| compound | symmetry | system | functional | remark | result | measured |
|---|---|---|---|---|---|---|
| AuAsTe | - | slab cut parallel to the (010) plane, about 8 Å thick (on the ordered crystal's own axes), with Bi for the outermost As | PBEsol | - | E_vac − EF 4.34 eV | - |
| Cs2CaI3Cl | Immm | - | HSE06 | doubtful: the cell and its end members may not have kept one structure | ΔE_mix vs. I4/mmm Cs2CaI4 and I4/mmm Cs2CaCl4 -14.49 meV atom⁻¹ | - |
| MgCdZn2Te4 | P3m1 | (11-20) surface, 11.0 Å film | PET-MAD-S 1.6 (machine-learned potential) | - | specific surface energy 0.27 J/m^2 | - |
| ilmenite-type CaSnO3 | - | platinum dopant on a calcium site, 1 in 6 | MGGAC | - | calculated largest spacing between adjacent energy levels near the Fermi level 1.845 eV; calculated E_LUMO − E_HOMO 1.845 eV | undoped CaSnO3 (R-3): band gap = 4.4 eV (powder, optical absorption) |